Simulation summary

With r2SCAN+D3(BJ), we obtain for 4H-SnS₂ (+4.5% (0001) biaxial strain) a calculated direct gap Eg,dir of 1.226 eV. Experimentally, unstrained SnS2 (P-3m1) has a smallest direct gap of 2.88 eV (optical measurement).

Calculations on rhombohedral ordered In₀.₈Ga₀.₂As₀.₆Sb₀.₄ [R3m, No. 160] with SOGGA yield a compression modulus of 52 GPa.